1. La₂CoMnO₆ in P2₁/c: PBE+U V/N 12.2 Å3/atom
2. zinc-blende BN, +1.2% uniaxial deformation along [110]: MACE-MPA-0+D3(BJ) (machine-learned potential) V/N 6.0 Å3/atom [experiment: unstrained BN (F-43m): volume 5.91 Å³/atom (diffraction)]
3. TiWO5 in Pmc21: PET-OMat-S (machine-learned potential) V/N 16.8 Å3/atom
4. Ni3Ag3Sn2 in P4mm: PBEsol V/N 15.2 Å3/atom
5. TiTaSi₂ in P6̄m2, biaxial ε∥ = -1.2%, (010) plane: LDA V/N 14.8 Å3/atom
6. Cu2ZnSnS4 in Pmn21: r²SCAN V/N 19.8 Å3/atom [experiment: Cu2ZnSnS4 (I-4): volume 20.02 Å³/atom (293 K, diffraction)]
7. MoReTe4 in P-6m2, at 1.5 GPa: rVV10 V/N 25.8 Å3/atom
8. D022 MoAl₃: rev-vdW-DF2 V/N 15.0 Å3/atom [experiment: MoAl3 (Cm): volume 15.11 Å³/atom (diffraction)]
9. ordered Cd₀.₅Zn₀.₅S₀.₅Se₀.₅ in P3m1: Stillinger-Weber (force field) V/N 23.6 Å3/atom
10. InCuO in Cmme: LDA V/N 16.1 Å3/atom
11. HfCoNi2Si4 in Pm, at 5 GPa: PET-OMAD-S (machine-learned potential) V/N 12.5 Å3/atom
12. alpha-NaAlO₂ in R3̄m, biaxial ε∥ = +1.2%, (0001) plane: PBE V/N 10.0 Å3/atom
13. Ga3N2As in P3m1: PBE V/N 15.3 Å3/atom
14. Al₂B₄N₃As₃ in P3m1: rev-vdW-DF2 V/N 11.2 Å3/atom
15. CaTi₂GeO₆ in Fm3̄m, at p = 9 GPa: PBEsol V/N 10.9 Å3/atom
16. Al₄ZrC₄ in P3̄m1, +2% uniaxial deformation along [11̄00]: PBE V/N 12.1 Å3/atom
17. Hf₂ZrGeSi₂N₈ in C2, +1% uniaxial deformation along [010]: PET-OMAD-S (machine-learned potential) V/N 11.9 Å3/atom
18. ZnSnN₂ in Ima2: PET-OMAD-S (machine-learned potential) V/N 13.5 Å3/atom
19. η2-AlCu in C2/m, biaxial ε∥ = +3%, (001) plane: PET-OMAD-S (machine-learned potential) V/N 14.2 Å3/atom [experiment: unstrained AlCu (C2/m): volume 14.03 Å³/atom (diffraction)]
20. antifluorite Mg₂Pb: r²SCAN V/N 26.9 Å3/atom [experiment: volume 26.38 Å³/atom (293 K, diffraction)]
21. ZnCdTe2 in R3m: PBE+D3(BJ) V/N 32.4 Å3/atom
22. Hf2NbN3 in P-3m1: PET-OMat-S (machine-learned potential) V/N 11.5 Å3/atom
23. InGaS₃ in R32: PBEsol V/N 19.9 Å3/atom
24. AlGa₂N₃ in Cc: PET-OMat-S (machine-learned potential) V/N 11.4 Å3/atom